HSE06 gives K2SiAs2 [Ibam] a computed Eg^dir of 2.09 eV and a computed band gap including spin-orbit coupling of 1.70 eV.

HSE06 predicts that SrSc2O4 (strontium scandate) [Cmcm] has a computed Eg^dir of 4.58 eV.

HSE06 predicts that Cu2HgSnSeS3 [Cm] has a computed Eg^dir of 0.55 eV.

r²SCAN+U predicts that orthorhombic Nd2NiO4 [Cmce] (remark: 4f levels left out) has a computed Eg^dir of 3.36 eV.

HSE06 gives CsO3 (cesium ozonide) [P21/c] a computed Eg^dir of 3.36 eV and a computed band gap including spin-orbit coupling of 3.25 eV.

HSE06 predicts that CaAlTaO5 [C2/c] has a computed Eg^dir of 5.65 eV and a computed band gap including spin-orbit coupling of 5.54 eV.

HSE06 gives SrIn2Se4 [Fddd] a computed Eg^dir of 2.55 eV.

HSE06 predicts that CaCrTeO6 [P-31c] has a computed Eg^dir of 2.84 eV and a computed band gap including spin-orbit coupling of 2.78 eV.

HSE06 gives beta-indium monoselenide a computed Eg^dir of 0.87 eV. Measurements on InSe (P63/mmc) find a band gap of 1.34 eV (as the energy of the lowest free exciton, at 17 K, by optical absorption, on a single crystal).

r²SCAN+U gives TiGe2O6 [C2/c] a computed Eg^dir of 3.92 eV.

r²SCANh gives Mg2CdS3 [P-3m1] a computed Eg^dir of 3.57 eV, a computed band gap including spin-orbit coupling of 2.87 eV, a ρ of 3.85 g/cm^3 and an E_compound − E_competing phases of 44 meV per atom.

HSE06 predicts that Sn5S4Cl2 [Pma2] has a computed Eg^dir of 1.32 eV and a computed band gap including spin-orbit coupling of 1.30 eV.

r2SCAN predicts that VCoSi [Pnma] has a computed Eg^dir of 0.18 eV.

HSE06 predicts that Ga3AsTe2Se [Cm] has a computed Eg^dir of 1.29 eV.

HSE06 gives TaNbO5 [Pnma] a computed Eg^dir of 3.94 eV.

HSE06 gives LiLaTiO4 [P4/nmm] a computed Eg^dir of 4.16 eV, a ρ of 5.01 g/cm^3 and an E_compound − E_competing phases of 25 meV per atom.

HSE06 predicts that Hf3Ni3Sb4 [I-43d] has a computed Eg^dir of 0.98 eV.

PBE0 gives ordered Sr0.8Ca0.2O [I4/m] a computed Eg^dir of 5.72 eV, a ρ of 4.75 g/cm^3 and an E_compound − E_competing phases of 18 meV per atom.

HSE06 gives cristobalite-type boron phosphate [I-4] a computed Eg^dir of 9.63 eV, a ρ of 2.73 g/cm^3 and an E_compound − E_competing phases of -195 meV per atom. When BPO4 (I-4) is measured, the density is 2.804 g/cm³ (tetragonal, X-ray density, grown by chemical transport).

HSE06 gives ordered CdTe0.25Se0.25S0.5 [I-4] a computed Eg^dir of 1.68 eV and a computed band gap including spin-orbit coupling of 1.55 eV.

HSE06 predicts that FeB2 [Pnma] has a computed Eg^dir of 1.41 eV.

HSEsol gives Rb2Te2 [Pbam] a computed Eg^dir of 1.71 eV, a computed band gap including spin-orbit coupling of 1.55 eV, a ρ of 4.62 g/cm^3 and an E_compound − E_competing phases of 9 meV per atom.

HSE06 predicts that In2Se2S [I41md] has a computed Eg^dir of 2.33 eV.

HSE06 predicts that Ra3Mo2O9 [R-3c] has a computed Eg^dir of 4.25 eV.

HSE06 predicts that CaMg2N2 (calcium magnesium nitride) [P-3m1] has a computed Eg^dir of 3.27 eV, a ρ of 2.97 g/cm^3 and an E_compound − E_competing phases of -46 meV per atom. In the lab, it shows a band gap of 3.2 eV (trigonal P-3m1, powder, 300 K, diffuse reflectance).

HSE06+D3 predicts that W(N3)6 (tungsten hexaazide) [P-3] has a computed Eg^dir of 2.85 eV, a ρ of 2.52 g/cm^3 and an E_compound − E_competing phases of 772 meV per atom.

HSE06 predicts that ordered Mg0.25Cd0.25Zn0.5Te [I-42m] has a computed Eg^dir of 2.18 eV.

HSE06 predicts that ordered BeGe0.5Si0.5P2 [I-4] has a computed Eg^dir of 1.91 eV, a computed band gap including spin-orbit coupling of 1.53 eV, a ρ of 2.97 g/cm^3 and an E_compound − E_competing phases of 1 meV per atom.

HSE06 gives BaCa2MgSi2O8 [P-3] a computed Eg^dir of 7.06 eV.

r²SCAN+U predicts that zinc aluminate spinel [Fd-3m] has a computed Eg^dir of 4.77 eV.

r2SCAN gives LiCoN [Pnma] a computed Eg^dir of 0.33 eV.

HSE06 predicts that Ca2CdSe3 [Cc] has a computed Eg^dir of 3.27 eV.